Simulation summary

| formula | space group | case | theory | remark | result | measured |
|---|---|---|---|---|---|---|
| Ti4NbCu3 | P4/mmm | - | PBEsol+SOC | - | N(E) within ~0.2 eV of EF 1.129 states/eV per atom; largest local magnetic moment (spin contribution) 0.641 Bohr magnetons; max. abs. orbital moment on a single atom 0.005 Bohr magnetons | - |
| cinnabar-type mercury telluride | - | under +1.2% shear between [11-20] and [0001] | r²SCAN0 | - | theoretical bandgap energy 2.09 eV | unstrained HgTe (F-43m): band gap = 0 eV (a semimetal, at an unstated temperature) |
| monoclinic CsAuSe3 | C2/c | under +3.6% shear between [001] and [010] | HSE06 | - | theoretical Eg^dir 1.810 eV | - |
| rhombohedral Na2SrPbBr6 | R3 | - | SCAN | - | hole eff. mass (directional harmonic avg.) 2.364 m0 | - |
| orthorhombic HfTiGe4 | Amm2 | - | HSE06 | - | bulk modulus B 121 GPa | - |
| Cu2MnZrTe4 | Fmm2 | - | HSE06 | - | average electron effective mass 0.48 m0 | - |
| triclinic CuNb2S5O | P1 | +4.5% [010] uniaxial strain | r²SCAN+rVV10 | - | N(E) within ~0.2 eV of EF 0.297 states/eV per atom; strain energy per atom 6.522 meV atom⁻¹; uniaxial stress (tension positive) 2.203 GPa | - |
| tetragonal Pd2AgCu3 | P4/mmm | - | PET-OMat-S (machine-learned potential) | without LO-TO splitting | highest phonon wavenumber at q = 0 (without LO–TO splitting) 206 cm⁻¹ | - |
| hexagonal TiAlSi | P-62m | same cell size and shape as ScAlSi | PBEsol+DMFT | - | largest lasting magnetic moment of any d shell in the paramagnetic regime 0.273 Bohr magnetons; largest equal-time local magnetic moment of any d shell 1.681 Bohr magnetons; mass enhancement factor 1.215 | - |
| Hf6NiGa2 | P-62m | - | PET-OMat-S (machine-learned potential) | - | bulk modulus B 115 GPa | - |
| trigonal Al2CF2 | P-3m1 | - | LDA | doubtful | static k value 20.2 | - |
| half-Heusler ErPtBi | - | - | HSE12 | - | N(E) within ~0.2 eV of EF 0.022 states/eV per atom; spin polarization near EF -12.64 %; largest local magnetic moment (spin contribution) 3.027 Bohr magnetons | - |
| cubic DyCu4In | F-43m | - | WC | - | theoretical bandgap energy 0.00 eV | - |
| monoclinic CsRbLiBi | P21/m | - | r²SCAN+D3(BJ)-ATM | doubtful | static k value 11.0 | - |
| rhombohedral sodium indate (NaInO2) | R-3m | - | r²SCAN+D4 | - | static k value 9.5 | - |
| tetragonal Mg3Zr | P4/mmm | - | PET-OMat-S (machine-learned potential) | - | enthalpy of formation 0.02 eV per atom | - |
| hexagonal VPdNi | P-6m2 | - | r2SCAN | - | theoretical density 9.353 g/cm3; average nearest-neighbor distance 2.455 angstrom; a-axis length 4.123 angstrom; cell length c 2.605 angstrom; avg. NN distance at the Pd site (14 neighbors) 2.698 angstrom | - |
| trigonal HfZrS4 | P-3m1 | 1/1 superlattice | PET-OMat-S+D3(BJ) (machine-learned potential) | - | volume per atom 21.7 Å³/atom | - |
| tetragonal Ta3Mn | P4/mmm | - | PBEsol | without LO-TO splitting | highest phonon wavenumber at q = 0 (without LO–TO splitting) 213 cm⁻¹ | - |
| monoclinic Cu2MgSiSe2Te2 | C2 | - | PET-MAD-S 1.6 (machine-learned potential) | - | bulk modulus B 57 GPa | - |
| trigonal Cd3Zn3SeTe5 | P3m1 | - | HSE06 | without LO-TO splitting | highest phonon wavenumber at q = 0 (without LO–TO splitting) 218 cm⁻¹ | - |
| rhombohedral CdZn5S6 | R3m | - | r²SCAN+rVV10 | - | enthalpy of formation -0.98 eV per atom | - |
| monoclinic Zn3Sn2Te5 | C2/m | - | r2SCAN | without LO-TO splitting | highest phonon wavenumber at q = 0 (without LO–TO splitting) 138 cm⁻¹ | - |
| tetragonal MoPt8 | I4/mmm | - | PET-OMat-S (machine-learned potential) | - | elastic constant C44 104.9 GPa; Poisson's ratio (Hill) 0.356; isotropic aggregate VP 4.229 km/s; isotropic aggregate VS 2.001 km/s; Debye temperature from elastic constants 268.7 K | - |
| stannite Ag2CdSnSe4 | - | - | PBEsol | - | enthalpy of formation -0.29 eV per atom | Ag2CdSnSe4 (orthorhombic, Cmc21): formation enthalpy = -300.8 kJ/mol, or -0.3897 eV/atom (298 K, EMF) |
| Nb5Ge | Cmmm | - | PBEsol | - | N(E) within ~0.2 eV of EF 0.844 states/eV per atom; arithmetic mean of the Voigt and Reuss shear moduli 36.30 GPa; Hill Young's modulus EH 102.1 GPa; unscreened plasma energy averaged over polarisation directions 4.053 eV; orientationally averaged ρλ figure of merit 11.80 10⁻¹⁶ Ω m²; Poisson's ratio (Hill) 0.407 | - |
| cubic CaScZn4 | F-43m | same cell size and shape as CaYZn4 | r2SCAN | - | electron-phonon interaction constant lambda 0.428; mean free path of electrons at 300 K 6.094 nm | - |
| trigonal YSc3In2N6 | P3m1 | +4.5% (10-10) biaxial strain | r2SCAN | - | volume per atom 13.2 Å³/atom | - |
| cubic VZn7 | Fm-3m | - | PBEsol | without LO-TO splitting | highest phonon wavenumber at q = 0 (without LO–TO splitting) 254 cm⁻¹ | - |
| Cu3VS3Se | R3m | - | PET-MAD-S 1.6 (machine-learned potential) | - | bulk modulus B 45 GPa | - |
| tetragonal Fr2RbH3 | I4/mmm | -3% (100) biaxial strain | PBEsol+SOC | - | theoretical Eg^dir 1.838 eV | - |
| orthorhombic TiNbAl6 | Cmmm | - | LAK | - | enthalpy of formation -0.46 eV per atom | - |